Computed values

According to PET-MAD-S 1.6 (machine-learned potential), Ge4WSiO8 [P2/m, #10] has a bulk modulus of 84 GPa. At the DFT-PBEsol level, Ni2AsBr [P-4m2] (+2.4% uniaxial strain along [100]) shows an energy relative to the unstrained cell of 2.369 meV/atom and a uniaxial stress, positive in tension of 1.782 GPa. At the DFT (r2SCAN) level, SnGeSi2O8 [Imm2, #44] (-1% biaxial strain in the (010) plane) shows a hole mass (harmonic mean over directions) of 1.360 m_e. According to DFT (LDA), Mn3FeNi12 [P4/mmm, #123] (+1.5% biaxial strain in the (001) plane) has a density of states within about 0.4 eV of the Fermi level of 1.058 states/eV per atom, a spin polarisation near the Fermi level of 10.13 %, a largest spin moment on one atom of 2.841 μB, an energy relative to the unstrained cell of 3.822 meV/atom and a mean in-plane stress, positive in tension of 3.910 GPa. According to DFT-PBEsol, a free-standing 2D crystal of Ge4NH4Cl (remark: doubtful) has an electron affinity of 3.28 eV. At the PET-MAD-S 1.6 (machine-learned potential) level, NiCu4 [C2/m, #12] (-1% biaxial strain in the (100) plane) shows an energy relative to the unstrained cell of 1.800 meV/atom and a mean in-plane stress, positive in tension of -2.594 GPa. According to PET-MAD-S 1.6 (machine-learned potential), PSe2F [Amm2, #38] has an energy of formation of -0.54 eV per atom. According to PET-MAD-S 1.6 (machine-learned potential), NbWTi2O8 [Imm2, #44] (+1% uniaxial strain along [010]) has an energy relative to the unstrained cell of 1.447 meV/atom and a uniaxial stress, positive in tension of 4.076 GPa. According to DFT-PBEsol, D022 TaGa3 has a volume of 15.4 Å³ per atom. Experiment gives TaGa3 (I4/mmm) a volume of 16.05 Å³/atom (diffraction). At the revTPSS level, Pt [Fm-3m, #225] shows a density of states within about 0.2 eV of the Fermi level of 1.763 states/eV per atom, a mean Fermi velocity of 4.289 10⁵ m/s, a shear modulus (Hill average) of 67.81 GPa, a Young's modulus (Hill average) of 188.8 GPa, an elastic constant C11 of 357.6 GPa and an elastic constant C12 of 257.9 GPa. Measurements on Pt (Fm-3m) find a shear modulus of 64 GPa (fcc), a Young's modulus of 172 GPa (fcc), a C11 of 347 GPa (fcc) and a C12 of 250.7 GPa (fcc, 298 K). According to DFT-PBEsol, TiCoSi [P-62m, #189] (-1.5% uniaxial strain along [0001]) has a density of states within about 0.2 eV of the Fermi level of 0.787 states/eV per atom, an energy relative to the unstrained cell of 2.293 meV/atom and a uniaxial stress, positive in tension of -3.171 GPa. According to DFT-PBE, HfNiSi [F-43m, #216] (at 8 GPa) has a lowest optical phonon at the zone centre (negative if imaginary) of 254.9 cm⁻¹ and a birefringence (extraordinary less ordinary index) of 0.000. At the rev-vdW-DF2 level, Li2IrGa [F-43m, #216] shows a volume of 13.4 Å³ per atom. In experiments on Li2IrGa (Fm-3m), the volume is 13.77 Å³/atom (diffraction). At the DFT (r2SCAN) level, FeCo3Ni3Ge [P4mm, #99] shows a density of states within about 0.2 eV of the Fermi level of 0.654 states/eV per atom, a spin polarisation near the Fermi level of -58.35 % and a largest spin moment on one atom of 2.977 μB. At the PET-OMAD-S (machine-learned potential) level, GaAlN2 [P3m1, #156] (-2% biaxial strain in the (0001) plane) shows a volume of 10.6 Å³ per atom. According to DFT (LDA), Sc2InN3 [C2/m, #12] (+1.6% biaxial strain in the (001) plane, other dimensions held) has an energy relative to the unstrained cell of 8.403 meV/atom and a mean in-plane stress, positive in tension of 7.759 GPa. At the DFT-PBE level, hexagonal Ta5Si3 [P6_3/mcm, #193] (remark: doubtful: the average over energy may be far from the value at the Fermi level itself, and can even change the other way) shows a density of states within about 0.4 eV of the Fermi level of 0.617 states/eV per atom. At the DFT (r2SCAN) level, Ga2AsBi [P-4m2, #115] (at 2 GPa) shows a change in volume of -3.373 %. At the DFT-PBEsol level, In2GaAlSb4 [Cm, #8] shows a bulk modulus of 46 GPa. At the PBE+D3(BJ) level, MgAgAs-type LuAuSn shows a density of states within about 0.2 eV of the Fermi level of 0.076 states/eV per atom. According to DFT-PBE, a free-standing 2D crystal of TiNBr has a computed band gap of 0.61 eV. According to LDA+U, Bi2RuFeO6 [R3, #146] has a net moment of 0.59 μB per atom. At the PET-MAD-S 1.6 (machine-learned potential) level, defect chalcopyrite ZnGa2Se4 shows a volume of 24.3 Å³ per atom. According to PBE0@PBE, MgZnO2 [R-3m] has a computed smallest direct gap of 5.255 eV. Experimentally, MgZnO2 (alloy, P63mc) has a band gap of 4.5 eV (film). According to DFT-PBEsol, rutile MnF2 [P42/mnm] has a density of 3.942 g/cm³, a mean distance to the nearest neighbour of 2.092 Å, a lattice constant a of 4.875 Å, a lattice constant c of 3.294 Å and a mean distance from the Mn site to its 6 nearest neighbours of 2.119 Å. In the lab, MnF2 (P42/mnm) shows a density of 3.98 g/cm³ (given as specific gravity) and a = 4.873, c = 3.31 Å (rutile). At the CHGNet 0.3.0 (machine-learned potential) level, GeSi3 [P3m1, #156] (+1.5% biaxial strain in the (0001) plane) shows a lowest optical phonon at the zone centre (negative if imaginary) of 75.43 cm⁻¹. According to DFT-PBE, Pb2ZrTiO6 [Pmm2] (+1.5% shear strain between [001] and [100]) has an energy relative to the unstrained cell of -0.069 meV/atom and a shear stress of 0.059 GPa. According to DFT-PBEsol, TlAlO2 [Fd-3m] has a density of 6.829 g/cm³, a mean distance to the nearest neighbour of 2.129 Å, a lattice constant a of 8.002 Å and a mean distance from the Tl site to its 20 nearest neighbours of 3.376 Å. At the DFT (r2SCAN) level, Ge2SiN4 [Fd-3m, #227] shows a Poisson's ratio (Hill average) of 0.192, a Vickers hardness (empirical estimate) of 32.20 GPa, a longitudinal speed of sound in a polycrystal of 9.811 km/s, a transverse speed of sound in a polycrystal of 6.056 km/s and an elastic Debye temperature of 943.8 K. At the PET-OMAD-S (machine-learned potential) level, W2MoO9 [P4/mmm, #123] shows a lowest optical phonon at the zone centre (negative if imaginary) of -285.8 cm⁻¹. At the DFT-PBE level, Sr2HgB2O6 [R-3m, #166] (-2% biaxial strain in the (0001) plane) shows an energy relative to the unstrained cell of 7.977 meV/atom and a mean in-plane stress, positive in tension of -4.825 GPa. According to DFT-PBEsol, La2TiNiO6 [Fm-3m, #225] has a net moment of 0.20 μB per atom.